Calculated properties

formula	space group	case	theory	theoretical largest gap near E_F [eV]	theoretical occupied-unoccupied gap [eV]	experiment
zinc-blende InAs	F-43m	Te substituting for In, 1 in 16	GGA-PBEsol	0.205	0.000	undoped InAs (F-43m): band gap = 0.36 eV